DFT results

Calculations on Pt3Au5 (R-3m, #166) with EAM (force field) yield a mean atomic volume of 16.2 Å^3/atom. Calculations on dialuminum trisulfide (R-3, #148) with r2SCAN meta-GGA yield a low-frequency dielectric constant of 13.9. With r2SCAN meta-GGA, we obtain for CaZrIr2Al (I-4m2, #119) a (ρλ)_c of 15.43 10⁻¹⁶ Ω m². Calculations on ScPdCuGe2 (I-4m2, #119) ((001)-plane biaxial strain: -3.6%, cell clamped out of plane) with r2SCAN meta-GGA yield a mean nearest-neighbour distance of 2.475 Å, a shortest bond length from Ge to its first coordination sphere of 2.313 Å and a maximum first-shell bond length around germanium of 2.414 Å. Calculations on ordered In0.75Al0.25P (Pm, #6) with revPBE0 yield a mean atomic volume of 24.5 Å^3/atom. Calculations on ordered Sc0.2In0.6Ga0.2N (R3m, #160) with DFT (PBEsol) yield a Debye temperature Θ_D from the average sound velocity of 405.4 K. Calculations on In4AlGaP2As4 (Cm) (-0.75% biaxial strain in the (001) plane) with HSE06 hybrid DFT yield a mean atomic volume of 25.4 Å^3/atom. With PET-MAD-S 1.6 (machine-learned potential), we obtain for YAgZnAl2 (I4mm, #107) a lowest zone-center optical phonon frequency (negative if imaginary) of 91.65 cm-1. With HSE06 hybrid DFT, we obtain for Cu2Sb-type manganese aluminum germanide (P4/nmm, #129) (under biaxial strain of +2% in the (110) plane) (remark: doubtful) a mean atomic volume of 17.0 Å^3/atom. Measurements on unstrained MnAlGe (P4/nmm) find a volume of 15.15 Å³/atom (diffraction). Calculations on HfZrAsP (P63mc) with LDA (VWN) yield a DOS within ~0.2 eV of E_F of 0.256 states/eV per atom. Calculations on LuRu2P2 (I4/mmm) with SevenNet-0 (machine-learned potential) yield an E_form of -1.03 eV per atom. Calculations on GdCuO2 (P6_3/mmc, #194) (under biaxial strain of -1% in the (0001) plane) with HSE06 hybrid DFT yield a mean atomic volume of 15.9 Å^3/atom. With DFT-LDA, we obtain for ZrMo3Ge2 (I4mm) a calculated E_g of 0.00 eV. Calculations on ScTi2Zn6 (P6/mmm, #191) (constrained to the ScZr2Zn6 lattice) with r2SCAN meta-GGA yield a DOS within ~0.2 eV of E_F of 0.750 states/eV per atom. Calculations on Li2CdSiSe2STe (Cm, #8) with r2SCAN meta-GGA yield a directionally averaged hole effective mass (harmonic mean) of 1.127 m_e, a maximum zone-centre vibrational frequency of the computational cell of 490.7 cm-1 and an enthalpy of mixing ΔH_mix from the Cm end members Li2CdSiSe3Te and Li2CdSiS3Te of -2.830 meV per atom. With HSEsol, we obtain for EuPd2Pt2Ag (Imm2, #44) a mean atomic volume of 17.7 Å^3/atom. With r2SCAN meta-GGA, we obtain for lanthanum yttriate (P3m1, #156) (under biaxial strain of -1.5% in the (0001) plane) a mean atomic volume of 14.8 Å^3/atom. With r2SCAN meta-GGA, we obtain for Na2ThAs2 (P-3m1) (-1.2% biaxial strain in the (11-20) plane) a mean atomic volume of 25.9 Å^3/atom. Calculations on CoPt8 (I4/mmm, #139) (under biaxial strain of +0.75% in the (001) plane) with r2SCAN meta-GGA yield a lowest zone-center optical phonon frequency (negative if imaginary) of 86.46 cm-1. Calculations on RuNi2Ge3 (P4/mmm, #123) with HISS yield a DOS within ~0.2 eV of E_F of 0.184 states/eV per atom. Calculations on AgCd2InS4 (I-42m, #121) with DFT (PBEsol) yield an E_form of -0.54 eV per atom. With rSCAN, we obtain for double perovskite Ba2MgTeO6 (remark: doubtful) a directionally averaged hole effective mass (harmonic mean) of 1.315 m_e. Calculations on ordered In0.375Ga0.625Se0.625S0.375 (P3m1, #156) (at p = 1 GPa) with r2SCAN+D3(BJ) yield a mean atomic volume of 24.4 Å^3/atom. Calculations on Sc3TiN4 (Cmmm, #65) with MACE-MPA-0 (machine-learned potential) yield a lowest zone-center optical phonon frequency (negative if imaginary) of 118.0 cm-1.